Compound, Symmetry, Case, Functional, Remark, Result, experiment
beta-HgS, -, -, PET-OMat-S (machine-learned potential), -, Debye temperature (elastic) 173.1 K, "HgS (phase not stated): Debye temperature 152 K (calorimetric, extrapolated to 0 K)"
Zn2SSe, P3m1, at 1 GPa, Stillinger-Weber (force field), without LO-TO splitting, ω_max(Γ) 464 cm^-1, -
PtAuCu₂Zn₄, Pmmm, -, DFT-PBEsol, -, enthalpy of formation -0.24 eV atom⁻¹, -
CaPd₂P₂, I4/mmm, -, DFT (r2SCAN), without LO-TO splitting, ω_max(Γ) 452 cm^-1, -
Ga₃YN₄, P4̄3m, on the lattice of Ga3InN4, DFT-PBE, -, computed Eg (direct) 2.168 eV, -
ramsdellite MnO₂, Pnma, +3% biaxial strain in the (001) plane, LDA+U, -, magnetic moment per atom 0.00 Bohr magnetons per atom, -
ordered MoS₁.₅Te₀.₅, P3m1, -, PBE+D3(BJ), -, unit-cell parameter a 3.232 angstrom; c-axis length 24.87 angstrom; calculated density 6.134 g/cm3; average nearest-neighbor distance ⟨dNN⟩ 2.458 angstrom; smallest first-neighbour distance of molybdenum 2.394 angstrom; longest Mo bond length in the first coordination shell 2.704 angstrom, -
In₂GaP₃, Imm2, -, GW (G₀W₀@PBE), -, computed Eg (direct) 1.562 eV, -
In2PI, R3m, at 1 GPa, PBE+D3, -, directionally averaged hole effective mass (harmonic mean) 0.410 m_0, -
Zr₄BNS₂, P3̄m1, -, PET-OMat-S (machine-learned potential), -, lowest optical phonon frequency at Γ (imaginary shown as negative) 95.65 cm^-1, -
spinel MgRh2O4, Fd-3m, -3% uniaxial strain along [001], DFT-PBEsol, doubtful, directionally averaged hole effective mass (harmonic mean) 5.234 m_0, -
marcasite-type RuAs2, Pnnm, +1.6% biaxial strain in the (001) plane, DFT-PBEsol, -, unit-cell parameter a 5.519 angstrom; lattice constant b 6.270 angstrom; c-axis length 2.942 angstrom; calculated density 8.185 g/cm3; average nearest-neighbor distance ⟨dNN⟩ 2.471 angstrom; smallest first-neighbour distance of arsenic 2.471 angstrom, "RuAs2 (Pnnm): a = 5.41, b = 6.17 Å (on the paper's own axes); unstrained RuAs2 (loellingite, Pnnm): density 8.364 g/cm³ (298 K)"
GeSnSSe3, -, sheet, DFT-PBEsol, -, computed Eg (direct) 0.366 eV, -
Ta₅TiC₆, Cmmm, -, DFT-PBE, -, volume per atom 11.1 Å3/atom, -
HfS₂, Fd3̄m, +2% biaxial strain in the (111) plane, PBE0@PBE, -, computed band gap 2.23 eV, unstrained HfS2 (P-3m1): band gap 1.96 eV (indirect)
ordered Hf₀.₅Zr₀.₅F₄, P2, -, PBE+D3(BJ), -, lowest optical phonon frequency at Γ (imaginary shown as negative) 100.9 cm^-1, -
Y₃CF₅, P6̄2m, -, DFT (r2SCAN), -, computed band gap 1.56 eV, -
ScNbCS, R3m, -, DFT-PBE, -, average DOS within approximately ±0.2 eV of the Fermi level 0.305 states/eV per atom; mean carrier speed at the Fermi energy 3.097 10⁵ m/s, -
Hg6SeS2Te3, P31m, -, DFT-PBEsol, -, calculated density 7.871 g/cm3; average nearest-neighbor distance ⟨dNN⟩ 2.631 angstrom; unit-cell parameter a 7.630 angstrom; c-axis length 7.237 angstrom; Hg-site bond length averaged over the 4 nearest neighbours 2.708 angstrom, -
LaPt₃B, P6/mmm, +0.8% biaxial strain in the (0001) plane, DFT (r2SCAN), -, volume per atom 17.6 Å3/atom, -
B₅AlN₄P₂, Cm, -, PET-OMat-S (machine-learned potential), without LO-TO splitting, ω_max(Γ) 1350 cm^-1, -
Ti₄PtSi₃, Pm, -, DFT-PBE, -, volume per atom 15.7 Å3/atom, -
TiGeN₂O, Cm, +3% shear strain between [001] and [010], DFT (r2SCAN), -, directionally averaged hole effective mass (harmonic mean) 1.373 m_0; elastic strain energy 1.100 meV/atom; shear stress σs 0.827 GPa, -
BaSrZrGeO₆, F4̄3m, on the lattice of BaSrZrSnO6, DFT (r2SCAN), -, computed band gap 3.63 eV, -
Zn3Al2Ge3N8, Cmm2, at 2.5 GPa, DFT-PBEsol, -, volume per atom 11.1 Å3/atom, -
Cu₂GaAlO₄, P2/m, -, DFT (LDA), -, conduction-band effective mass 0.57 m_0, -
FeNbO4, Cmmm, -, hybrid DFT (HSE06), -, magnetic moment per atom 0.00 Bohr magnetons per atom, -
PbSrSn2O6, Pmm2, -, DFT-PBE, -, enthalpy of formation -1.75 eV atom⁻¹, -
ordered Hg₀.₅Zn₀.₅, P6̄m2, -, r2SCAN+D3(BJ), doubtful, mean carrier speed at the Fermi energy 12.98 10⁵ m/s, -
Ge₂Bi₂Te₅, R3m, +1% biaxial strain in the (0001) plane, DFT (LDA), -, elastic strain energy 1.537 meV/atom; mean in-plane normal stress in the tension-positive convention 0.797 GPa, -
Sn₃N₄, P31c, -, AM05, doubtful, directionally averaged hole effective mass (harmonic mean) 1.484 m_0, -
In₂GaPSb₂, I4̄m2, +2% uniaxial strain along [001], revTPSS, -, "elastic strain energy 1.649 meV/atom; uniaxial stress (+ tensile, − compressive) 1.009 GPa", -